Compound & Space group & Case & Theory & Remark & Result & expt. \\
\hline
monoclinic perovskite MnBiO3 & C2/c & - & LAK & without LO-TO splitting & highest zone-center phonon 575 cm⁻¹ & highest zone-centre phonon = 635 cm⁻¹ (monoclinic distorted perovskite, single crystal, 300 K, Raman) \\
orthorhombic Al2Fe3Si4 & Cmcm & - & RPBE & - & spin moment of Fe 0.00 μB & - \\
tetragonal ThOSe & P4/nmm & - & PBEsol & - & volume 18.6 Å³ per atom & volume = 18.88 Å³/atom (100 K, diffraction) \\
Th3P4-type Nd3Te4 & - & - & PBE & - & volume 31.0 Å³ per atom & volume = 29.95 Å³/atom (diffraction) \\
MgCu2-type Fe2Y & - & - & PBEsol & - & formation energy -0.06 eV per atom & - \\
scheelite-type MoSrO4 & I4_1/a & - & LDA & - & lattice constant a 5.316 Å; lattice constant c 11.643 Å & a = 5.38, c = 11.97 Å (scheelite type) \\
sinoite (Si2ON2) & - & - & optB88-vdW & - & bulk modulus 118 GPa & - \\
orthorhombic Sr2Si5N8 & Pmn2_1 & - & PBEsol & - & computed band gap 3.16 eV & optical gap = 4.4 eV (approximate, reflection spectrum) \\
cubic ZrO2 & Fm-3m & - & rVV10 & - & volume 11.3 Å³ per atom & volume = 11.34 Å³/atom (diffraction) \\
monoclinic SnCdNa2S4 & C2 & - & optB86b-vdW & - & computed least direct gap 1.83 eV & - \\
L10 PtMn & - & - & PBEsol & - & formation energy -0.38 eV per atom & - \\
marcasite-type OsSb2 & - & - & r²SCAN & - & computed band gap 0.51 eV & optical gap = 0.21 eV (at 298 K, by diffuse reflectance) \\
C15 TaV2 & Fd-3m & - & PBE0 & - & spin moment of Ta 0.00 μB; spin moment of V 0.00 μB & - \\
NaV2O4 & C2/c & - & LDA & - & spin moment of V 0.00 μB & - \\
orthorhombic BaV2O8Se & Pnma & on the r2SCAN structure & LC-ωPBE & - & computed least direct gap 8.72 eV & band gap = 2.13 eV (powder, UV-vis diffuse reflectance) \\
wolframite-type WMgO4 & P2/c & - & r2SCAN+D3 & the highest polar mode's & TO phonon at Γ 880 cm⁻¹ & - \\
orthorhombic GaYBa2Te5 & Cmc2_1 & on the r2SCAN+rVV10 structure & G0W0 and the Wannier-Mott model, for the lowest exciton, which may be dark or indirect & with the binding by the Wannier–Mott model & computed optical gap 1.45 eV & band gap = 1.08 eV (powder, diffuse reflectance) \\
Bi2O2Se & I4/mmm & - & HSEsol & - & lattice constant a 3.844 Å; lattice constant c 12.084 Å & a = 3.88, c = 12.16 Å (tetragonal layered) \\
alunite (KAl3S2O14H6) & - & - & HSE06 & - & Debye temperature 634 K & - \\
monoclinic TaCl4 & C2/m & - & HSE06 & - & computed least direct gap 2.29 eV & - \\
K2AgIn3Se6 & C2/c & - & revPBE+D3 & - & lattice constant a 11.600 Å; lattice constant b 11.602 Å; lattice constant c 21.412 Å; cell angle β 98.19 degrees & - \\
GdCd4O(BO3)3 & Cm & - & PBEsol & - & lattice constant a 7.900 Å; lattice constant b 15.646 Å; lattice constant c 3.518 Å; cell angle β 100.02 degrees & - \\
chalcanthite (CuSO4·5H2O) & - & - & vdW-DF-cx & - & formation energy -1.05 eV per atom & formation enthalpy = -2279.7 kJ/mol for CuSO4(H2O)5 \\
Lu5Ge3 & P63/mcm & - & AM05 & - & formation energy -0.81 eV per atom & formation enthalpy = -745 kJ/mol, or -0.965 eV per atom (give or take 0.023, at 298 K) \\